Q: What does r²SCAN+rVV10 give for Cu2HgSnTe2Se2 [No. 5]?
A: The cell volume per atom is 27 Å3/atom.

Task: estimate the r²SCAN+rVV10 result for Na2Hg3In [P-6m2].
Answer: magnetic moment 0.0 μB/atom

Q: What does r²SCAN give for V6Si7As5 [Cmm2]?
A: The formation energy is -0.4 eV atom⁻¹.

Task: estimate the r²SCAN+rVV10 result for Ta2MoTe2S4 [R-3m].
Answer: formation energy -0.9 eV atom⁻¹

Q: What does r²SCAN give for the point defect V_N (q = 0) in Sc2Ti6WN9 [No. 160]?
A: The vacancy-induced change in total magnetic moment is 0.00 μ_B.

Task: estimate the HSE06+D3 result for MoSe2 [No. 160].
Answer: calculated direct gap E_g^dir 2.11 eV, calculated band gap with SOC 1.11 eV, volumetric mass density 7.47 g cm⁻³ and E_compound − E_competing phases -239 meV atom⁻¹
As measured, MoSe2 (2H, P63/mmc) has a smallest direct gap of 1.69 eV (single crystal, 77 K, A exciton series limit, E perpendicular to c, exciton absorption series) and a density of 6.9 g/cm³. As measured, MoSe2 (R3m) has an optical gap of 1.54 eV (nanostructure, 1 layer, photoluminescence).

Q: What does r²SCAN give for Zn2GeO4 [P4122]?
A: The magnetic moment is 0.0 μB/atom.

Q: What does r²SCAN+rVV10, with faces that a learned potential relaxed and DFT didn't give for Hf2In2N [No. 164]?
A: The nanoparticle formation energy ΔE_f at a size of 5 nm, using slab models relaxed only with a machine-learned interatomic potential is -0.678 eV atom⁻¹.

Task: estimate the r²SCAN result for TaFeAl [Imma].
Answer: current spin polarization P (majority minus minority) 0.00 %, smallest principal plasma frequency 1.78 eV, maximum plasma frequency over all directions 2.07 eV, electron mean free path–resistivity product λρ_0 32.0 10⁻¹⁶ Ω m², ρ_0λ along the optimal transport axis 27.5 10⁻¹⁶ Ω m² and ρλ figure of merit along the least favorable axis 36.3 10⁻¹⁶ Ω m²

Q: What does r²SCAN give for a (01-12)-oriented Li7AgCo8C32O32 surface [No. 160] (without spin polarization)?
A: The specific surface energy is 0.2 J/m^2.

Task: estimate the the study of adsorption in HSE06 (starting from r²SCAN's structures) result for the (010) surface of MgFeSi2N4 [Pc] (slab: large).
Answer: energy of adsorption of CO from the Heyd–Scuseria–Ernzerhof (HSE06) functional -0.73 eV

Q: What does r²SCAN give for MnCoRuSn [F-43m]?
A: The shear modulus of elasticity is 83 GPa and the tensile modulus is 214 GPa.